Compound & Method & V/N [Å³/atom] & measured \\
\hline
fcc cobalt & PET-OMat-S (machine-learned potential) & 10.9 & volume = 11.17 Å³/atom (diffraction) \\